Compound & Space group & Functional & Volume [Å³/atom] & experimental value \\
\hline
NaInTe₂ & #122 & PBE & 39.7 & NaInTe2 (I4/mcm): volume = 31.53 Å³/atom (diffraction) \\
zirconium titanate & #141 & PBE & 12.5 & - \\
Sr₂CaSnSe₄ & #8 & r2SCAN & 29.3 & - \\
Li2MnVO4 & Pc & r²SCAN+U & 9.2 & - \\
LiScS2 & P-3m1 & r2SCAN & 18.1 & - \\
Ca₂AlTaO₆ & #14 & PBE & 11.3 & - \\
LiBaBi & #62 & r2SCAN & 32.6 & - \\
BeC₂N₄H₂ & #82 & PBE & 25.8 & - \\
CaBe(OH)4 & Cc & r²SCAN+rVV10 & 8.1 & - \\
PrMgIn₆ & #225 & r²SCAN+rVV10 & 25.3 & - \\
BaGd₂P₂ & #139 & r2SCAN & 30.8 & - \\
Sm₈Ag₃₁In₉ & #160 & r2SCAN & 20.5 & - \\